DFT results

Crystal & Space group & Case & experimental value & Method & Remark & Result \\
\hline
HfMoSe4 & P-3m1 & Sb substituting for Se (site 2 of 4), 12.5% Sb & - & r²SCAN+rVV10 & - & density of states within about 0.4 eV of the Fermi level 0.202 states/eV per atom \\
CoFe & - & film, in (110) orientation,, ~10 Å thick, outermost Fe replaced by Ti & - & DFT (PBE) & - & net moment 1.4 μB/atom \\
CPb₃Si₂ & I4̄m2 & - & - & r²SCAN+rVV10 & - & volume 26 Å³/atom \\
Al₂Ga₃InSb₆ & P31m & (101̄0) face, slab thickness = 6.6 Å & - & PW91 & - & ionization energy 4.9 eV \\
Y2Pt2BiSb & R3m & Si substituting for Sb, 1 in 4 & - & AM05 & doubtful: it includes the strain energy of another functional's geometry & substitution energy 0.9 eV \\
Cd6SSe5 & Cm & neutral Se vacancy (site 5 of 5), 24-atom cell, from the pure elements & - & DFT (r2SCAN) & - & defect formation energy 3.0 eV \\
GaIn₃Te₄ & I422 & - & - & DFT (r2SCAN) & doubtful: it includes the strain energy of another functional's geometry & energy of formation -0.3 eV/atom \\
calcium wolframate (CaWO₄) & I4₁/a & (001) face, slab thickness = 8.6 Å & - & PET-OMAD-S (machine-learned potential) & - & surface energy 0.5 J/m2 \\
AuInSn & R-3m & (0001) surface, 22.9 Å film & - & PBE+D3(BJ) & - & work function 4.1 eV \\
GaN₄Sc₃ & R3̄m & substitutional Co impurity at the Ga site, site fraction 1/4 & - & DFT (PBE) & - & substitution energy 0.7 eV \\
Pt2Mo-type Ni₂V & - & (001) face, slab thickness = 7.4 Å & - & DFT (PBEsol) & - & density of states within about 0.2 eV of the Fermi level 1.368 states/eV per atom \\
CsGa₂RbS₄ & C2 & - & - & SevenNet-0+D3(BJ) (machine-learned potential) & without LO-TO splitting & top optical phonon 355 cm-1 \\
CaLiP & P31m & - & - & DFT (r2SCAN) & - & computed widest gap near the Fermi level 1.783 eV; computed gap between filled and empty levels 1.783 eV \\
open-framework elemental silicon (Si24) & Cmcm & neutral single vacancy (site 2 of 3), 36-site supercell, all Δμ = 0 relative to the elemental phases & - & DFT-LDA & doubtful: it includes the strain energy of another functional's geometry & defect formation energy 4.1 eV \\
CSi₃ & P3m1 & neutral missing Si atom (site 5 of 6), biaxially strained by -0.5% in the (0001) plane, cell of 32 atoms & - & DFT-LDA & doubtful & density of states within about 0.4 eV of the Fermi level 0.199 states/eV per atom \\
GeSi₃Sn₂ & P3m1 & - & - & DFT (PBE) & doubtful & density of states within about 0.4 eV of the Fermi level 0.094 states/eV per atom \\
AgCl₆CsKSb & F4̄3m & - & - & DFT (r2SCAN) & doubtful: it includes the strain energy of another functional's geometry & energy of mixing from Cs2AgSbCl6 and K2AgSbCl6 in the Fm-3m structure 0.765 meV/atom \\
CaMgO₄ & P2₁/c & - & - & DFT (PBEsol) & - & bulk modulus 113 GPa \\
GaInSeTe & P3m1 & two-dimensional crystal, layer number N = 1 & - & HSE06@PBE & doubtful & electron affinity 3.9 eV \\
Sn2PbSeTe2 & P3m1 & (11-20) surface, 6.6 Å film & - & RPBE & doubtful: it includes the strain energy of another functional's geometry & surface energy 0.2 J/m2 \\
ilmenite-type NaNbO3 & R-3 & neutral Na vacancy, 40-atom cell & - & DFT (PBE) & - & net spin moment of the cell 1 μB; largest spin moment on one atom 0.095 μB \\
alpha-SnO & P4/nmm & - & volume = 17.46 Å³/atom (diffraction) & DFT-LDA & - & volume 16 Å³/atom \\
ReSTe & F4̄3m & (001) face, slab thickness = 10.0 Å & - & DFT (PBE) & doubtful: it includes the strain energy of another functional's geometry & surface energy 0.5 J/m2 \\
AgGaMg₂S₄ & Pmn2₁ & - & - & PBE0@PBE & - & computed widest gap near the Fermi level 4.118 eV; computed gap between filled and empty levels 4.118 eV \\